DFT results

SevenNet-0 (machine-learned potential) run on SrCa4Bi2O2 (Pmm2) finished: B0 = 45 GPa
r2SCAN run on Ti3Pd4In2(0001) surface (P-3m1), 8.5-Å-thick slab finished: work function Φ = 3.70 eV
r2SCAN run on Fe5Co3Pd2 (P4/mmm), (110) surface, 7.7 Å film (remark: doubtful) finished: spin polarisation of the electronic states near the Fermi level = -43.98 %
optB88-vdW run on ordered Si0.5Ge0.25Sn0.25 (I212121), Si_Sn^{0} defect, pure-element reservoirs, 32-atom supercell (remark: doubtful: it includes the strain energy of another functional's geometry) finished: formation energy = -0.42 eV
r2SCAN run on Ba6Zn2HgIn3 (Immm) finished: longitudinal sound speed in the polycrystalline material = 2.798 km/s, transverse elastic wave velocity in the polycrystal = 1.621 km/s, θD^el = 160.8 K
r²SCAN+rVV10 run on ordered In0.5Al0.5P (Pm) finished: calculated largest energy gap near the Fermi level = 1.804 eV, calculated occupied-unoccupied gap = 1.804 eV; vs measured: In0.5Al0.5P (zincblende random alloy, F-43m): smallest direct gap 2.6 eV (film, low-temperature optical absorption)
HSE06 run on Li2MgZnN2(11-20) surface (R3m), 3.5-Å-thick slab finished: calculated Eg (direct) = 1.656 eV
HSE06 run on CoNi2Zn(100) surface (I4/mmm), 7.1-Å-thick slab finished: calculated energy band gap = 0.00 eV
TPSSh run on Mg2CrAl3S8 (R-3m) finished: calculated largest energy gap near the Fermi level = 2.381 eV, calculated occupied-unoccupied gap = 2.381 eV, maximum spin magnetic moment on a single atom = 2.968 μB
HSEsol run on YFBr2 (Immm), ultrathin sheet, N = 4 layers finished: IP = 8.30 eV
r2SCAN run on MoCr4 (I4/m), (110) surface, 9.1 Å film (remark: doubtful) finished: minimum atomic pair distance r_min = 2.201 angstrom
PBEsol run on Ba4CuAgAu8Sb6 (I-42m) finished: E_f = -0.58 eV atom⁻¹